Computed values

Task: estimate the DFT-PBE result for AlBO₃ in #15.
Answer: formation energy from the elements -2.63 eV/atom

Task: estimate the r²SCAN+rVV10 result for RbMo4O12 in C2/m.
Answer: volume per atom 15.4 Å^3/atom

Task: estimate the DFT-r2SCAN result for RbCaAsO4 in Cmcm.
Answer: volume per atom 15.8 Å^3/atom

Task: estimate the r²SCAN+U result for Na5Fe3O8 in C2/m (remark: the magnetic order is undecided).
Answer: magnetization M 0.00 μB/atom

Task: estimate the DFT-HSE06 result for HgI₆Pt₂ in #2.
Answer: calculated energy gap 1.75 eV

Task: estimate the an optimally tuned hybrid (PBE-based) result for orthorhombic MgN₂Si in #33.
Answer: calculated difference between the minimum direct gap and the fundamental gap with the optimally tuned hybrid functional 0.46 eV, tuned fraction of short-range exact exchange 28.7 % and quadratic spread of the Wannier function used to tune the functional 1.31 Å²

Q: What does DFT-r2SCAN give for AcAl₃Pt₂ in #12?
A: The magnetization M is 0.00 μB/atom.

Q: What does DFT-r2SCAN give for Co₂SbZr in #225?
A: The magnetization M is 0.72 μB/atom.

Q: What does r²SCAN+D4 give for AsI₃ in #2?
A: The calculated minimum direct band gap is 2.38 eV.

Q: What does DFT-r2SCAN give for NaSn in I41/acd?
A: The mass density is 3.96 g/cm^3, the formation energy ΔEcp relative to the most competing phases is -17 meV/atom and the cohesive energy of the solid is 2.43 eV/atom.

Q: What does DFT-r2SCAN give for Al₄Ir₂Mn in #166?
A: The mass density is 8.71 g/cm^3, the cohesive energy of the solid is 5.40 eV/atom and the DOS at EF is 0.26 per eV per atom.

Task: estimate the r²SCAN's bands and phonons, by Fröhlich's formula result for Na3LaO3 in Pm-3m.
Answer: Fröhlich polaron coupling constant for the carrier type with stronger coupling, using phonons from r2SCAN 5.7

Task: estimate the DFT-r2SCAN result for Cu₄KTe₄ in #51.
Answer: formation energy from the elements -0.31 eV/atom

Task: estimate the DFT-r2SCAN result for AsAuYb in #186 (non-spin-polarized).
Answer: calculated energy gap 0.00 eV

Q: What does DFT-r2SCAN give for ilmenite-type LiNbO3 in R-3?
A: The volume per atom is 11.1 Å^3/atom.
In the lab, it shows a volume of 11.26 Å³/atom (diffraction).

Task: estimate the r²SCAN+U result for FeLiO₁₀Se₄ in #30.
Answer: magnetization M 0.00 μB/atom